Compound & Symmetry & System & Theory & Remark & Result & observed \\
\hline
AlIn2N4Sc & - & (010)-cut slab, about 8 Å thick, orientation given in the ordered crystal's axes, with antimony in place of the outermost nitrogen & HSEsol & - & calculated direct gap Eg,dir 1.621 eV & - \\
tetragonal strontium stannate & - & - & DFT-PBE & - & volume per atom 13.7 Å^3/atom & SrSnO3 (Pnma): volume = 13.07 Å³/atom (diffraction) \\
Sb4Se3Te3 & #8 & two-dimensional crystal, 2L & DFT (LDA) & doubtful & electron affinity χ 4.63 eV & - \\
InMo3Te3 & #176 & - & PBEsol0 & - & calculated electronic gap between occupied and empty levels 0.000 eV & - \\
TiO2-II & Pbcn & (010) surface, 5.6 Å film & DFT-PBE & - & calculated electronic band gap 2.70 eV & TiO2 (Pbcn): optical gap = 3.18 eV (nanostructure, roughly, taken as an indirect gap, at an unstated temperature, by EELS and diffuse reflectance, on a nanocrystalline powder) \\
Ge7Sn & #160 & substitutional Bi impurity at the Sn site (Bi_Sn), 1/4 substitution & PET-OMat-S (machine-learned potential) & - & substitution energy 0.65 eV & - \\
Ge2STe & #8 & (010) surface plane, slab thickness = 16.1 Å & DFT-PBE & - & surface energy γ 0.22 J m-2 & - \\
Ni3Si & Pm-3m & (111) surface, 6.0 Å film & RPBE & - & WF 4.64 eV & - \\
L11 CuNi & #166 & (10-10) surface plane, slab thickness = 4.3 Å & DFT (LDA) & - & WF 5.17 eV & - \\
CaCu2O3 & #59 & - & DFT (LDA) & doubtful: the average over energy may be far from the value at the Fermi level itself, and can even change the other way & electronic density of states near the Fermi level (within about 0.4 eV) 0.294 states/eV per atom & - \\
BaCuRuAs2 & I-4m2 & - & DFT-PBE & - & bulk modulus B0 66 GPa & - \\
MoS2Te2W & #156 & substitutional As impurity at the S site (As_S) (next to 3 Mo), 1/8 substitution & rev-vdW-DF2 & - & substitution energy 1.56 eV & - \\
Ga2NiPt & #123 & (110) surface plane, slab thickness = 4.2 Å & DFT-PBE & - & WF 4.85 eV & - \\
GeSi & #8 & - & DFT-PBE & - & calculated widest gap in the density of states around EF 0.655 eV; calculated electronic gap between occupied and empty levels 0.655 eV & Si0.5Ge0.5 (alloy, amorphous): optical gap = 1.43 eV (film, hydrogenated a-Si,Ge:H, about 50 at.% Ge, magnetron sputtered, Tauc plot) \\
InGaO2 & - & Cd substituting for In in a sheet, 11.1% Cd & DFT-PBEsol & - & calculated widest gap in the density of states around EF 0.484 eV; calculated electronic gap between occupied and empty levels 0.000 eV & - \\
MgO2 (magnesium peroxide) & #166 & (11-20) surface plane, slab thickness = 7.9 Å & DFT-PBE & - & E_vac − E_VBM 4.49 eV & - \\